Computed values

Na2MnGe2Se6 [I4/mcm] was studied in HSE, where its spin contribution to the Mn magnetic moment equals 4.43 μ_B.

Within rVV10, BaMn2P2 [I4/mmm] is found to have a spin contribution to the Mn magnetic moment of 1.47 μ_B. In experiments on it, the ordered moment is 4.2 μB (ThCr2Si2-type tetragonal, powder, for Mn, neutron diffraction).

lithiophilite (LiMnPO4) was studied in r²SCAN, where its spin contribution to the Mn magnetic moment equals 4.20 μ_B. In experiments on LiMnPO4 (Pnma), the ordered moment is 5.2 μB (olivine, for Mn, neutron diffraction).

Within HSEsol, BaMn2Sb2 [I4/mmm] is found to have a spin contribution to the Mn magnetic moment of 4.35 μ_B. Measurements on it find an ordered moment of 3.83 μB (tetragonal ThCr2Si2-type, single crystal, for Mn, 6 K, single-crystal neutron diffraction).

cubic perovskite KMnF3 [Pm-3m] was studied in GGA-PBE, where its spin contribution to the Mn magnetic moment equals 4.14 μ_B. In experiments on KMnF3 (Pm-3m), the ordered moment is 5.1 μB (perovskite, for Mn, neutron diffraction).

alabandite (MnS) was studied in vdW-DF2, where its spin contribution to the Mn magnetic moment equals 4.18 μ_B. As measured, MnS (Fm-3m) has an ordered moment of 5 μB (α, for Mn, low temperature, neutron diffraction).

Mn3Si [Fm-3m] was studied in r²SCAN+rVV10, where its spin contribution to the Mn magnetic moment equals 3.04 μ_B. In experiments on Mn3Si (Fm-3m), the ordered moment is 0.19 μB (DO3, for Mn, A,C site).

CsMnBr3 [P6_3/mmc] was studied in revPBE, where its spin contribution to the Mn magnetic moment equals 4.43 μ_B. Measurements on it find an ordered moment of 3.3 μB (for Mn, neutron diffraction).